{"formula": "MoCo", "sg": "Pm3̄m", "xc": "GGA-PBEsol", "remark": "not the ground state", "magnetization M [μ_B/atom]": 0.94}
{"formula": "AsTe", "sg": "P6₃/mmc", "case": "optimized from the NiAs prototype", "xc": "GGA-PBEsol", "remark": "doubtful", "energy difference ΔE vs. the rock salt (B1) structure [meV atom⁻¹]": 98.26}
{"formula": "LuLiCs₂Cl₆", "sg": "R3̄m", "xc": "mBJ", "calculated E_g^dir [eV]": 6.803}
{"formula": "Ge2InGaTe5", "sg": "P3m1", "xc": "PET-OMat-S (machine-learned potential)", "remark": "doubtful: it includes the strain energy of another functional's geometry", "ΔH_f [eV atom⁻¹]": -0.15}
{"formula": "Na2WO4", "sg": "Fd-3m", "case": "+2.4% biaxial strain in the (001) plane, other dimensions held", "xc": "MACE-MPA-0 (machine-learned potential)", "strain energy per atom [meV atom⁻¹]": 5.259, "average in-plane stress (σ_xx + σ_yy)/2 (tensile > 0) [GPa]": 2.227}
{"formula": "Sc2AlSb3", "sg": "P-6m2", "xc": "GGA-PBE", "density of states within about 0.2 eV of the Fermi energy [states/eV per atom]": 0.322}
{"formula": "10H-SiC", "sg": "P3m1", "xc": "GGA-PBEsol", "mean atomic volume [Å3/atom]": 10.3, "experiment": "volume = 10.34 Å³/atom (diffraction)"}
{"formula": "Sn₃PbSr₂O₉", "sg": "P4/mmm", "case": "at p = 4.5 GPa", "xc": "PET-OMAD-S (machine-learned potential)", "mean atomic volume [Å3/atom]": 13.1}
{"formula": "B8 BaO", "case": "ε_biax = -0.5% in the (0001) plane", "xc": "r²SCAN", "strain energy per atom [meV atom⁻¹]": 0.530, "average in-plane stress (σ_xx + σ_yy)/2 (tensile > 0) [GPa]": -0.834}
{"formula": "CoNiSi2", "sg": "Pmm2", "case": "-1.5% uniaxial strain along [001]", "xc": "GGA-PBEsol", "magnetization M [μ_B/atom]": 0.06}
{"formula": "AlBNAs", "sg": "R3m", "xc": "SCAN", "reciprocal of the direction-averaged inverse hole effective mass [m0]": 0.301}
{"formula": "Sn3Ge3Si2", "sg": "Pmm2", "case": "+2% uniaxial strain along [010]", "xc": "GGA-PBEsol", "strain energy per atom [meV atom⁻¹]": 3.031, "uniaxial stress σ (positive in tension) [GPa]": 1.886}
{"formula": "Co3NiSi4", "sg": "R3", "case": "+1% biaxial strain in the (11-20) plane", "xc": "LDA", "mean atomic volume [Å3/atom]": 10.5}
{"formula": "HfSiCSn", "sg": "P3m1", "xc": "rVV10", "density of states within about 0.4 eV of the Fermi energy [states/eV per atom]": 0.520}
{"formula": "InSb", "xc": "B3LYP", "calculated VBM–CBM gap [eV]": 0.27, "experiment": "band gap = 0.23 eV (zinc blende, literature experimental data extrapolated to 0 K)"}
{"formula": "ordered InP₀.₅Sb₀.₅", "sg": "R3m", "case": "uniaxially strained by +0.75% along [0001]", "xc": "CHGNet 0.3.0 (machine-learned potential)", "strain energy per atom [meV atom⁻¹]": 0.162, "uniaxial stress σ (positive in tension) [GPa]": 0.225}
{"formula": "CuNa₃H₄O₄", "sg": "Cm", "xc": "PBE+D3(BJ)", "remark": "doubtful: it includes the strain energy of another functional's geometry", "ΔH_f [eV atom⁻¹]": -1.10}
{"formula": "ordered Hf₀.₂₅Zr₀.₅Ti₀.₂₅N", "sg": "F222", "xc": "GGA-PBEsol", "density of states within about 0.4 eV of the Fermi energy [states/eV per atom]": 0.360, "relative energy vs. I4/mmm ordering [meV atom⁻¹]": -2.753}
{"formula": "ordered Zr₀.₂₅Ti₀.₇₅Si₀.₇₅Ge₀.₂₅", "sg": "Pm", "case": "under biaxial strain of +3.6% in the (001) plane, other dimensions fixed", "xc": "GGA-PBE", "density of states within about 0.2 eV of the Fermi energy [states/eV per atom]": 0.423}
{"formula": "In4AlP5", "sg": "R3m", "xc": "SevenNet-0+D3(BJ) (machine-learned potential)", "mean atomic volume [Å3/atom]": 24.4}
{"formula": "ordered In₀.₅Ga₀.₂₅Al₀.₂₅N", "sg": "P3m1", "xc": "HSE06@PBE", "calculated E_g^dir [eV]": 1.535}
{"formula": "SnSiO4", "sg": "Cmmm", "case": "-0.75% biaxial strain in the (001) plane", "xc": "rigid-ion Morse (force field)", "strain energy per atom [meV atom⁻¹]": 1.740, "average in-plane stress (σ_xx + σ_yy)/2 (tensile > 0) [GPa]": -3.742}
{"formula": "ordered Al₀.₅Ga₀.₅P", "sg": "P4̄m2", "case": "P4̄m2-ordered, unlike-pair fraction 67%", "xc": "GGA-PBEsol", "mean atomic volume [Å3/atom]": 20.4}
{"formula": "Sn4C3Ge", "sg": "P-4m2", "xc": "r²SCAN", "density of states within about 0.2 eV of the Fermi energy [states/eV per atom]": 0.083}
{"formula": "TiSiC₂", "sg": "P3m1", "case": "in the unit cell of ZrSiC₂", "xc": "HSE", "calculated VBM–CBM gap [eV]": 1.61}
{"formula": "TaSiAs", "sg": "P4/nmm", "xc": "LDA", "density of states within about 0.2 eV of the Fermi energy [states/eV per atom]": 0.247}
{"formula": "TaFeO₄", "sg": "P2₁/c", "xc": "AM05", "remark": "doubtful", "reciprocal of the direction-averaged inverse hole effective mass [m0]": 0.963}
{"formula": "CrWO₆", "sg": "Cmm2", "case": "in the unit cell of WMoO₆", "xc": "GGA-PBE", "remark": "doubtful", "average electron effective mass [m0]": 1.20}
{"formula": "GaScYN₃", "sg": "Imm2", "case": "in the unit cell of YScInN₃", "xc": "LDA", "calculated VBM–CBM gap [eV]": 1.03}
{"formula": "ordered NbAs₀.₅P₀.₅", "sg": "Imm2", "case": "uniaxially strained by +1.5% along [001]", "xc": "GGA-PBEsol", "unit-cell edge length a [Å]": 3.345, "lattice parameter b [Å]": 3.385, "c-axis length [Å]": 11.62, "density ρ [g/cm3]": 7.364, "⟨d_NN⟩ [Å]": 2.546, "minimum first-shell coordination distance d_min of As [Å]": 2.589}
{"formula": "CdTe", "sg": "P6₄22", "xc": "GGA-PBEsol", "incompressibility [GPa]": 47, "experiment": "CdTe (4-coordinated): bulk modulus = 42 GPa"}
{"formula": "In₅LiSe₈", "sg": "F4̄3m", "xc": "PET-OMAD-S (machine-learned potential)", "single-crystal elastic constant C11 [GPa]": 57.84, "single-crystal elastic constant C12 [GPa]": 43.72, "single-crystal elastic constant C44 [GPa]": -20.30}